Cs2ZrF4I2 (space group P4/mmm) (on the lattice of Cs2ZrF4Br2) was studied in RPBE, where its electronic density of states at the Fermi level N(E_F) equals 0.421 states/eV per atom.
Within HSE, BaS2 (space group C2/c) (+4.5% shear strain between [100] and [010]) is found to have a calculated direct band gap of 2.566 eV.
Measurements on GeO2 (P3221) find a C11 of 68.1 GPa (single crystal, Brillouin scattering), a C12 of 22 GPa (single crystal, Brillouin scattering) and a C13 of 32 GPa (single crystal, Brillouin scattering). Measurements on GeO2 (amorphous, vitreous) find a shear modulus of 18.1 GPa (298 K) and a Young's modulus of 43.3 GPa (298 K). Within GGA-PBE, α-quartz germanium(IV) oxide is found to have a G_H of 25.17 GPa, a Young's modulus (Voigt–Reuss–Hill average) of 62.55 GPa, a second-order elastic constant C11 of 60.78 GPa, a second-order elastic constant C12 of 24.79 GPa and a second-order elastic constant C13 of 25.44 GPa.
In the lab, unstrained NbP (I41md) shows a highest zone-centre phonon of 391 cm⁻¹ (single crystal, Raman at room temperature). niobium monophosphide (space group I4_1md) (-0.75% biaxial strain in the (100) plane) was studied in PET-MAD-S 1.6 (machine-learned potential) (remark: without LO-TO splitting), where its highest Γ-point phonon frequency equals 365 cm^-1.
Within PW91, ZrTiInN (space group P-6m2) (-1.5% biaxial strain in the (0001) plane) is found to have a near-Fermi-level density of states (DOS, window half-width ≈ 0.2 eV) of 0.470 states/eV per atom.
Within GGA-PBE, In6Sb5Bi (space group P-4m2) is found to have an incompressibility of 36 GPa.
In the lab, SnO2 (rutile, P42/mnm) shows a band gap of 3.8 eV (powder, UV-vis-NIR diffuse reflectance). Within GW (G0W0@PBE), tin(IV) oxide (space group P4_2/nmc) is found to have a calculated energy gap of 1.80 eV.
Experimentally, unstrained BaCl2 (Pnma) has a static permittivity of 11.4 (293 K, anhydrous, at 60 MHz). Within GGA-PBEsol, BaCl2 (space group P-62m) (-1% uniaxial strain along [0001]) is found to have a static dielectric constant of 10.7.
Within GGA-PBE, BiTiO3 (space group R-3c) is found to have a cell volume per atom of 12.5 Å³ per atom.
Within PW91, Li2CuCl3 (space group P-3m1) (at 3 GPa) is found to have a cell volume per atom of 15.9 Å³ per atom.
Within DFT-LDA, Ba2HfRuO6 (space group P4/mmm) (+0.8% biaxial strain in the (001) plane) (remark: not the ground state) is found to have a magnetic moment of 0.00 μB per atom.
Zn2InGa3O8 (space group R-3m) was studied in DFT-LDA, where its enthalpy of formation equals -2.07 eV atom⁻¹.
Within GGA-PBE, CsGeI3 (space group P21/m) is found to have a density of 3.945 g cm⁻³, a mean nearest-neighbour distance of 3.013 angstrom, a cell length a of 7.214 angstrom, a unit-cell edge length b of 8.457 angstrom, a c-axis length of 8.598 angstrom and an angle between the a and c axes of the conventional cell of 109.8 degrees.
Within PBE+D3(BJ), TiPtS2Se2 (space group P3m1) is found to have a density of 6.419 g cm⁻³, a mean nearest-neighbour distance of 2.452 angstrom, a cell length a of 3.543 angstrom, a c-axis length of 22.13 angstrom and an average distance from the Ti site to its 6 nearest neighbors of 2.505 angstrom.
Within WC, Y3PbC (space group Pm-3m) (on the lattice of La3PbC) is found to have a calculated energy gap of 0.00 eV.
Within DFT-LDA, Fe3CoPt3Ni5 (space group Pmm2) (remark: doubtful: it includes the strain energy of another functional's geometry) is found to have an enthalpy of formation of -0.06 eV atom⁻¹.
Within GGA-PBE, HfCrO5 (space group Pm) (remark: doubtful) is found to have a calculated energy gap of 0.00 eV.
Within SevenNet-l3i5 (machine-learned potential), a sheet of VTe2 (+3% biaxial strain in its plane) is found to have an energy difference ΔE with respect to the unstrained lattice of 8.355 meV/atom and a mean in-plane stress (σ_xx + σ_yy)/2 (negative in compression) of 1.023 N/m.
NbZrV2Si4 (space group Pmm2) (at 8 GPa) was studied in GGA-PBEsol, where its cell volume per atom equals 14.2 Å³ per atom.
Within r²SCAN, NaLiTa2Se6 (space group R3) (remark: doubtful: it includes the strain energy of another functional's geometry) is found to have an enthalpy of formation of -0.89 eV atom⁻¹.
Fe3Co (space group Cmmm) (-0.8% uniaxial strain along [100]) was studied in MEAM (force field), where its energy difference ΔE with respect to the unstrained lattice equals 0.277 meV/atom and its longitudinal stress in uniaxial tension (+) or compression (−) equals -0.936 GPa.
Within GGA-PBEsol, NbZr3O8 (space group P-4m2) (-3% biaxial strain in the (001) plane) (remark: doubtful) is found to have a near-Fermi-level density of states (DOS, window half-width ≈ 0.4 eV) of 0.272 states/eV per atom and an energy difference ΔE with respect to the unstrained lattice of 38.12 meV/atom.
Within PBE+D3(BJ), PbSi3C4 (space group Pmm2) is found to have a harmonic average of the effective mass of holes over crystal directions of 0.642 m_0.
Within r²SCAN, Pd7Ga3 (space group C2/m) (-2% biaxial strain in the (001) plane) is found to have a d_max from Ga to its first coordination shell of 3.044 angstrom and a strain component in the direction normal to (001) of 2.627 %.
Ge2Ga2Te5 (space group P-3m1) (+1.2% biaxial strain in the (0001) plane) was studied in rev-vdW-DF2, where its strain component in the direction normal to (0001) equals -1.657 %.
In experiments on SrTiO3 (Pm-3m), the volume is 11.85 Å³/atom (diffraction). Within MS2, cubic strontium titanium trioxide is found to have a cell volume per atom of 12.0 Å³ per atom.
La2FeAlO6 (space group I4/m) was studied in LAK, where its maximum local spin moment equals 4.140 μ_B.
In the lab, Mo (Im-3m) shows a C44 of 110 GPa (bcc, single crystal, 298 K). bcc molybdenum was studied in GGA-PBE, where its second-order elastic constant C44 equals 102.8 GPa.
Within HSE, SnSi11 (space group Cm) (at 4 GPa) (remark: doubtful: the step to a band edge, which was taken from another method's bands, may not hold here) is found to have a calculated energy gap of 0.52 eV.
Zr3TiO8 (space group I-42m) (+1.5% biaxial strain in the (001) plane) was studied in MACE-MPA-0 (machine-learned potential), where its energy difference ΔE with respect to the unstrained lattice equals 7.246 meV/atom and its mean in-plane normal stress in the tension-positive convention equals 6.613 GPa.
Mo3ReS5Se3 (space group P3m1) was studied in GFN1-xTB (tight binding) (remark: doubtful: it relaxed to a cell whose proportions differ from the given one's by over 8%; without LO-TO splitting), where its highest Γ-point phonon frequency equals 394 cm^-1.
GeSiN2O (space group P1) (P1 order with 64% unlike pairs) was studied in r²SCAN+D3(BJ) (remark: doubtful: it includes the strain energy of another functional's geometry), where its configurational energy (Cm ordering taken as zero) equals 3.399 meV/atom.